[PET-MAD-S 1.6+D3(BJ) (machine-learned potential)] C48H20I4 (space group P-1): V/N = 11.9 A^3/atom
[DFT (PBEsol)] ordered Ta2.5Nb0.5Si2 (space group P4/m): V/N = 15.5 A^3/atom
[DFT (PBEsol)] zinc-blende cobalt mononitride, (110)-plane biaxial strain: +1%: V/N = 9.4 A^3/atom
[DFT (PBEsol)] Hf2Zr3N4 (space group P-3m1): V/N = 12.9 A^3/atom
[r2SCAN meta-GGA] InRu4Lu5 (space group P4/mmm): V/N = 19.5 A^3/atom
[r2SCAN meta-GGA] Mo3Ti4 (space group C2/m): V/N = 16.1 A^3/atom
[r2SCAN meta-GGA] rock-salt indium nitride: V/N = 12.7 A^3/atom [lab value: InN (P63mc): volume = 15.39 Å³/atom (diffraction)]
[DFT (PBEsol)] BiCeTe (space group P4/nmm), (100)-plane biaxial strain: -4.5%: V/N = 28.2 A^3/atom
[DFT (PBEsol)] CuCoIrW (space group F-43m), at p = 2 GPa: V/N = 12.9 A^3/atom
[HSE06+D3] C4H8N2S2 (space group C2/c), at p = 6 GPa: V/N = 7.6 A^3/atom [lab value: C4H8N2S2 (C2/c) at ambient pressure: volume = 9.57 Å³/atom (273 K, diffraction)]
[EAM (force field)] PtCo2Fe (space group P4/mmm): V/N = 11.9 A^3/atom
[DFT (PBEsol)] Al2NiNd (space group Cmcm), -1% [001] uniaxial strain: V/N = 18.2 A^3/atom
[PET-OMat-S (machine-learned potential)] Hf2MnIr2NiAl2 (space group P-4m2): V/N = 15.0 A^3/atom
[r2SCAN meta-GGA] In3GaAs2Sb2 (space group Amm2), +2% biaxial strain in the (010) plane: V/N = 31.1 A^3/atom
[DFT (PBEsol)] ordered MgS0.5Se0.5 (space group P3m1): V/N = 24.3 A^3/atom
[rev-vdW-DF2] Ti2HfSSe5 (space group P3m1): V/N = 22.1 A^3/atom
[SevenNet-0 (machine-learned potential)] SnHgAs2 (space group Pmm2): V/N = 30.1 A^3/atom
[DFT-LDA] BiScO4 (space group Cmmm): V/N = 12.5 A^3/atom
[PET-OMat-S (machine-learned potential)] Mo5Ge3 (space group I4/mcm), -1.5% [110] uniaxial strain: V/N = 15.2 A^3/atom
[r2SCAN meta-GGA] C14 Laves phase Co2Ta, (0001)-plane biaxial strain: -0.5%: V/N = 12.3 A^3/atom [lab value: unstrained Co2Ta (Fd-3m): volume = 12.59 Å³/atom (diffraction)]
[DFT (PBEsol)] SbIr7 (space group Fm-3m): V/N = 14.7 A^3/atom
[DFT (PBEsol)] NiPdCo2Fe4 (space group Amm2): V/N = 11.6 A^3/atom
[r2SCAN meta-GGA] AlRu2Nb (space group P4/mmm): V/N = 14.6 A^3/atom [lab value: AlRu2Nb (Fm-3m): volume = 14.43 Å³/atom (diffraction)]
[r2SCAN meta-GGA] La3PdNi2 (space group P4/mmm): V/N = 22.9 A^3/atom